Computed values

Ag₂LiAsSe₄ in I4̄, No. 82 / PBEsol / enthalpy of formation -0.24 eV/atom
PbGe₂SeTe₂ in P3m1, No. 156 / vdW-DF2 / enthalpy of formation -0.30 eV/atom
Mo2Ge in P4/nmm / r2SCAN+SOC / enthalpy of formation 0.04 eV/atom
aluminum niobate in I4₁md, No. 109 / r2SCAN / enthalpy of formation -3.04 eV/atom
hafnium disilicide in P6₂22, No. 180 / r2SCAN / enthalpy of formation -0.46 eV/atom
BaMgSn₂Te₄ in P2/m, No. 10 / mBEEF / enthalpy of formation -0.73 eV/atom
CrW₃Si₈ in C222, No. 21 / r2SCAN / enthalpy of formation -0.17 eV/atom
CuAu-ordered silver indium selenide / LDA (remark: doubtful: it includes the strain energy of another functional's geometry) / enthalpy of formation -0.32 eV/atom [expt.: AgInSe2 (I-42d): formation enthalpy -241.8 kJ/mol]
Y₄HfRu in P4/mmm, No. 123 / r2SCAN / enthalpy of formation -0.09 eV/atom
AlB2-type MgB2 in P6/mmm / PBEsol / enthalpy of formation -0.13 eV/atom [expt.: formation enthalpy -55.66 kJ/mol (calorimetry)]
aluminum monoxycarbide in P4̄m2, No. 115 / LDA (remark: doubtful: it includes the strain energy of another functional's geometry) / enthalpy of formation -1.42 eV/atom
CaAl2Te4 in Cccm / PET-OMAD-S (machine-learned potential) / enthalpy of formation -0.76 eV/atom